Simulation summary

We ran PET-OMAD-S (machine-learned potential) on ilmenite cadmium titanate and found that its volume is 12 Å³ per atom. Experimentally, it has a volume of 11.85 Å³/atom (diffraction).
When hexagonal magnesium diboride is calculated with DFT-PBEsol, the volume is 9 Å³ per atom. Experimentally, MgB2 (P6/mmm) has a volume of 9.68 Å³/atom (diffraction).
When rock-salt strontium selenide (#225) (ε_[110] = -1.6%, uniaxial) is calculated with revPBE, the volume is 32 Å³ per atom. In the lab, unstrained SrSe (Fm-3m) shows a volume of 30.23 Å³/atom (diffraction).
We ran PET-OMAD-S (machine-learned potential) on Ca₃NGe (#221) and found that its volume is 21 Å³ per atom. Experiment gives it a volume of 21.53 Å³/atom (diffraction).
We ran r2SCAN+D3(BJ) on InN (indium nitride) (at 20 GPa) and found that its volume is 14 Å³ per atom. Experiment gives InN (P63mc) at ambient pressure a volume of 15.39 Å³/atom (diffraction).
When SnCuAg₂ (#119) is calculated with DFT-PBE, the volume is 18 Å³ per atom.
We ran DFT-PBEsol on wurtzite zinc sulfide (at 10 GPa) and found that its volume is 17 Å³ per atom. As measured, ZnS (P63mc) at ambient pressure has a volume of 19.81 Å³/atom (diffraction).
When Au (Fm-3m) (at 6 GPa) is calculated with PET-OMAD-S (machine-learned potential), the volume is 16 Å³ per atom. Experiment gives Au (Fm-3m) at ambient pressure a volume of 16.88 Å³/atom (293 K, diffraction).
When AlB₃N₄ (#215) is calculated with AM05+SOC, the volume is 7 Å³ per atom.
We ran SevenNet-l3i5 (machine-learned potential) on zinc-blende silicon carbide and found that its volume is 11 Å³ per atom. In the lab, it shows a volume of 10.35 Å³/atom (diffraction).
When MgCu2-type Mo₂Hf is calculated with DFT-PBE, the volume is 18 Å³ per atom. In the lab, Mo2Hf (Fd-3m) shows a volume of 17.93 Å³/atom (diffraction).
We ran DFT-r2SCAN on CsCl-type CdLa and found that its volume is 30 Å³ per atom. Measurements on CdLa (Pm-3m) find a volume of 29.89 Å³/atom (diffraction).
When NbTa2VC4 (P4/mmm) is calculated with DFT-PBE, the volume is 11 Å³ per atom.
When C15 YIr2 (Fd-3m) is calculated with DFT-r2SCAN, the volume is 18 Å³ per atom. In experiments on it, the volume is 17.58 Å³/atom (diffraction).
We ran DFT (LDA) on NaAs₃ (#166) and found that its volume is 32 Å³ per atom.
When CsCl-type MoTa is calculated with DFT-r2SCAN, the volume is 17 Å³ per atom.
We ran DFT-PBEsol on GeSi3 (P-4m2) (-2.4% biaxial strain in the (001) plane) and found that its volume is 20 Å³ per atom.
We ran AM05 on B₃N₂P (#119) (-2% (100) biaxial strain) and found that its volume is 7 Å³ per atom.
We ran DFT-r2SCAN on RuSe₂ (ruthenium diselenide) (#136) and found that its volume is 20 Å³ per atom. Experiment gives RuSe2 (Pa-3) a volume of 17.41 Å³/atom (diffraction).
When B11 CuTi is calculated with EAM (force field), the volume is 15 Å³ per atom. Measurements on it find a volume of 14.22 Å³/atom (diffraction).
When AlSb (aluminum antimonide) (at 2 GPa) is calculated with PBE+SOC, the volume is 29 Å³ per atom. Measurements on AlSb (F-43m) at ambient pressure find a volume of 28.86 Å³/atom (diffraction).
When cubic ReO3 (Pm-3m) (-2.25% uniaxial strain along [110]) is calculated with DFT-PBEsol, the volume is 13 Å³ per atom. Experiment gives unstrained ReO3 (Pm-3m) a volume of 13.02 Å³/atom (diffraction).
We ran PET-OMAD-S (machine-learned potential) on ordered Sc₀.₂₅Al₀.₇₅N (#221) and found that its volume is 9 Å³ per atom.
When B1 scandium antimonide (at 3 GPa) is calculated with BLYP, the volume is 26 Å³ per atom. As measured, ScSb (Fm-3m) at ambient pressure has a volume of 25.14 Å³/atom (diffraction).
We ran DFT-PBE on Al₂ScN₃ (#156) (ε_[0001] = +3%, uniaxial) and found that its volume is 12 Å³ per atom.
When WC-type NbN (P-6m2) (+2% biaxial strain in the (11-20) plane) is calculated with PET-OMAD-S (machine-learned potential), the volume is 11 Å³ per atom. In experiments on unstrained NbN (P-6m2), the volume is 10.44 Å³/atom (diffraction).
We ran DFT-r2SCAN on cubic zirconium carbide (at 2 GPa) and found that its volume is 13 Å³ per atom. Experiment gives ZrC (Fm-3m) at ambient pressure a volume of 12.98 Å³/atom (298 K, diffraction).
We ran PET-OMAD-S (machine-learned potential) on half-Heusler NiMgSb and found that its volume is 18 Å³ per atom.
When InAg (#164) is calculated with DFT-PBEsol, the volume is 21 Å³ per atom.
We ran PET-OMat-S+D3(BJ) (machine-learned potential) on Al₂InSb₃ (#119) and found that its volume is 31 Å³ per atom.
We ran DFT-PBEsol on AlSrSiH (#156) (-2.25% (0001) biaxial strain) and found that its volume is 18 Å³ per atom.
We ran PET-MAD-S 1.6 (machine-learned potential) on anti-CdI2-type silver oxide and found that its volume is 14 Å³ per atom. In the lab, Ag2O (Pn-3m) shows a volume of 17.50 Å³/atom (diffraction).